Computed values

When monoclinic tungstic oxide [P2_1/c, no. 14] (+3% biaxial strain in the (001) plane) is calculated with DFT (PBE), the atomic volume is 15 A^3/atom. In experiments on unstrained WO3 (P21/c), the volume is 13.24 Å³/atom (diffraction).